DFT results

Compound; Space group; System; Functional; Remark; Result; experimental value
tetragonal CuTiZr2; P4/mmm; +1% isotropic strain within the (100) plane; HSE06 hybrid DFT; -; volume 19.1 Å³ per atom; -
monoclinic PbZnBeTe3; Cc; -; SevenNet-l3i5 (machine-learned potential); without LO-TO splitting; highest zone-center phonon 363 cm⁻¹; -
orthorhombic In5As2Sb3; Imm2; -4.5% isotropic strain within the (001) plane; PET-OMat-S (machine-learned potential); without LO-TO splitting; highest zone-center phonon 208 cm⁻¹; -
SnGe5Si2; Cmm2; +4.5% biaxial strain in the (001) plane; DFT-LDA; -; lowest optical phonon at the zone centre (negative if imaginary) 74.55 cm⁻¹; -
hexagonal ZnPd2Zr; P63/mmc; -; GAM; -; formation energy -0.37 eV per atom; -
TiTeH2; Cm; -; MS-PBEl; -; volume 12.1 Å³ per atom; -
tetragonal VNbLa2O8; I-4m2; -; PET-OMat-S (machine-learned potential); -; "shear modulus (Hill average) 34.35 GPa; Young's modulus (Hill average) 92.93 GPa; highest zone-centre vibration of the computed cell 851.6 cm⁻¹; energy of mixing from LaVO4 and LaNbO4 in the I41/amd structure 1.894 meV/atom; Poisson's ratio (Hill average) 0.353; longitudinal speed of sound in a polycrystal 5.680 km/s"; -
tetragonal AlAg8; I4/mmm; -1.5% isotropic strain within the (110) plane; SevenNet-l3i5 (machine-learned potential); -; volume 17.5 Å³ per atom; -
rhombohedral BSe; R-3m; +0.8% isotropic strain within the (0001) plane; DFT-LDA; -; "energy relative to the unstrained cell 1.711 meV/atom; mean in-plane stress, positive in tension 2.286 GPa"; -
rhombohedral WTe2; R3m; -; rVV10; -; calculated band gap 0.85 eV; WTe2 (6-layer polytype, Pmn21): band gap = 0.03 eV (film, doped, 2 layers, 10 K, ARPES)
trigonal AlGaIn2N4; P3m1; -; RPA@r²SCAN; -; formation energy -0.49 eV per atom; -
trigonal Cd4Mg2S3Se3; P3m1; pressure: 4.5 GPa; B3PW91; -; calculated smallest direct gap 2.554 eV; -
ZnMg3S3Se; R3m; +0.5% biaxial strain in the (11-20) plane; r2SCAN meta-GGA; without LO-TO splitting; highest zone-center phonon 394 cm⁻¹; -
Sn6S2Se3Te; P2/m; -; MACE-MPA-0 (machine-learned potential); -; formation energy -0.40 eV per atom; -
tetragonal Al4W2La; I4/mmm; -; WC; -; calculated band gap 0.00 eV; -
monoclinic IrCo5; C2/m; -; rVV10; -; "density of states within about 0.2 eV of the Fermi level 1.379 states/eV per atom; spin polarisation near the Fermi level -36.64 %; largest spin moment on one atom 1.582 μB"; -
orthorhombic AlMgSc; Imma; -; MS2; -; formation energy -0.21 eV per atom; -
tetragonal CuNi2Mo; P4/mmm; -; HSE06 hybrid DFT; doubtful; mean Fermi velocity 6.046 10⁵ m/s; -
Mo3SSe5; P3m1; -; rVV10; -; "density 6.368 g/cm³; mean distance to the nearest neighbour 2.557 Å; lattice constant a 3.337 Å; lattice constant c 19.33 Å; mean distance from the Mo site to its 6 nearest neighbours 2.566 Å"; -
tetragonal Pt4Mo; I4/m; -0.5% isotropic strain within the (001) plane; r2SCAN meta-GGA; -; calculated band gap 0.00 eV; -
triclinic V5NbHf2S12; P1; -; DFT (PBEsol); -; volume 18.7 Å³ per atom; -
trigonal TiCrSi3C5; P3m1; -0.5% isotropic strain within the (0001) plane; DFT (PBEsol); without LO-TO splitting; highest zone-center phonon 820 cm⁻¹; -
monoclinic Sr2P2O2S3; C2/m; -; PBEsol+D3(BJ); -; calculated band gap 0.84 eV; -
triclinic TaP2; P-1; -; r2SCAN meta-GGA; -; bulk modulus 172 GPa; -
orthorhombic Ru2SrP2; Fmmm; -; r2SCAN meta-GGA; -; "density of states within about 0.4 eV of the Fermi level 0.328 states/eV per atom; highest zone-centre vibration of the computed cell 407.9 cm⁻¹"; -
tetragonal Al2GaIn2Sb5; I-4m2; -; SevenNet-l3i5 (machine-learned potential); -; lowest optical phonon at the zone centre (negative if imaginary) 31.21 cm⁻¹; -
tetragonal LaSi2Al2; I4/mmm; -; vdW-DF3-opt2; -; formation energy -0.41 eV per atom; -
ScZrS; P4/nmm; -; r2SCAN meta-GGA; doubtful: the cell may not be fully relaxed; lattice constant c 9.230 Å; -
orthorhombic PdNb2; Fmmm; ε_biax = +1% in the (100) plane, all other strains zero; HSE12s; -; calculated band gap 0.00 eV; -
trigonal InZn3LaEu; P3m1; -; HSE03; without LO-TO splitting; highest zone-center phonon 173 cm⁻¹; -
tetragonal CuMgSrSi2; I-4m2; -; PET-OMat-S (machine-learned potential); -; formation energy -0.32 eV per atom; -
famatinite Cu3SbS4; I-42m; -; vdW-DF3-opt1; -; density of states within about 0.2 eV of the Fermi level 0.301 states/eV per atom; -